{"compound": "Se5Sn3Te", "space_group": "P31m", "method": "DD-RSH-CAM with spin-orbit coupling", "calculated VBM–CBM gap [eV]": 0.94}
{"compound": "Ba2(NO3)(OH)3", "space_group": "P-62m", "method": "G0W0 with spin-orbit coupling", "calculated VBM–CBM gap [eV]": 6.49}
{"compound": "H2Li3P", "space_group": "P4mm", "method": "G0W0 with spin-orbit coupling", "calculated VBM–CBM gap [eV]": 2.96}
{"compound": "LuSb2O4Cl", "space_group": "R-3m", "method": "HSE06", "calculated VBM–CBM gap [eV]": 3.20}
{"compound": "CuAlBr4", "space_group": "P-42c", "method": "HSE06", "calculated VBM–CBM gap [eV]": 3.89, "lab value": "optical gap = 4.39 eV (powder, diffuse reflectance onset)"}
{"compound": "ordered W0.5Mo0.5Se2", "space_group": "P-6m2", "method": "HSE06+D3", "calculated VBM–CBM gap [eV]": 1.15, "lab value": "W0.5Mo0.5Se2 (monolayer, P63/mmc): optical gap = 1.57 eV (monolayer, 300 K, photoluminescence)"}
{"compound": "BiPaO4", "space_group": "Pmmn", "method": "BEEF-vdW", "calculated VBM–CBM gap [eV]": 2.32}
{"compound": "KTeF5", "space_group": "Cm", "method": "HSE06", "calculated VBM–CBM gap [eV]": 6.77}
{"compound": "ClIO2Sc2", "space_group": "P4mm", "method": "HSE06", "calculated VBM–CBM gap [eV]": 3.08}
{"compound": "KO6TaW", "space_group": "Ima2", "method": "HSE06", "calculated VBM–CBM gap [eV]": 4.75}
{"compound": "Si2O3F2", "space_group": "P213", "method": "HSE06", "calculated VBM–CBM gap [eV]": 8.27}
{"compound": "KO2Y", "space_group": "R-3m", "method": "HSE06", "calculated VBM–CBM gap [eV]": 5.62}